ordered SnS₀.₅Se₁.₅ (P-3m1, #164), +2% uniaxial strain along [1-100]
functional: HSE06@PBE
calculated band gap: 1.03 eV

ordered Cd₀.₂₅Mg₀.₅Zn₀.₂₅O (Pm, #6)
functional: HSE06@PBE
calculated band gap: 2.97 eV

ordered Ba₀.₅Ca₀.₅TiO₃ (Amm2, #38)
functional: rigid-ion Morse (force field)
remark: doubtful
volume: 12.1 Å³ per atom

PbSi₃C₂Ge₂ (P3m1, #156)
functional: DFT-PBEsol
formation energy: 0.19 eV per atom

SnZn4S5 (I-4m2)
functional: DFT-PBEsol
remark: doubtful
mean electron effective mass: 0.64 electron masses

Si-II
functional: PBE+D3
volume: 15.2 Å³ per atom
measured: Si (Fd-3m): volume = 20.02 Å³/atom (298 K, diffraction)

CoMgO₂ (Pmc2₁, #26)
functional: DFT-PBEsol
remark: not the ground state
calculated band gap: 0.00 eV

Ag2Mg2CO (R3m)
functional: DFT-PBEsol
density of states within about 0.2 eV of the Fermi level: 0.235 states/eV per atom

ordered FeSn₀.₅Si₀.₅ (P-6m2, #187), at 9 GPa
functional: DFT-PBEsol
volume: 13.9 Å³ per atom

Ag₂Mg (Immm, #71), -0.75% uniaxial strain along [001]
functional: PET-MAD-S 1.6 (machine-learned potential)
lowest optical phonon at the zone centre (negative if imaginary): 105.8 cm⁻¹

Sn₃N₄ (P31c, #159)
functional: DFT-PBEsol
volume: 16.9 Å³ per atom

polar orthorhombic HfO₂ (Pca2₁, #29)
functional: DFT-PBEsol
calculated smallest direct gap: 4.556 eV
measured: HfO2 (phase not stated): smallest direct gap = 5.9 eV